Computed values

Within PBEsol, SnGeO3 [R-3] is found to have a volume of 14.9 Å³ per atom. Within r2SCAN+rVV10, Li4CaAs2 [R-3m] is found to have a volume of 17.8 Å³ per atom. TiO2 [Fmm2] was studied in r2SCAN, where its volume equals 11.9 Å³ per atom. When TiO2 (P42/mnm) is measured, the volume is 10.41 Å³/atom (diffraction). Within PBEsol, Sc2Ti11Mo8Pt3B24 [Pmmm] is found to have a volume of 10.3 Å³ per atom. Within r2SCAN, CsKCa6Si2As2 [P2/m] is found to have a volume of 33.9 Å³ per atom. Within r2SCAN, Ta2NiRhB2 [Pmn21] is found to have a volume of 11.6 Å³ per atom. In36GaBi35O [Cm] was studied in r2SCAN, where its volume equals 31.3 Å³ per atom. Y7Sb3Se6 [P-31m] was studied in r2SCAN+rVV10, where its volume equals 29.1 Å³ per atom.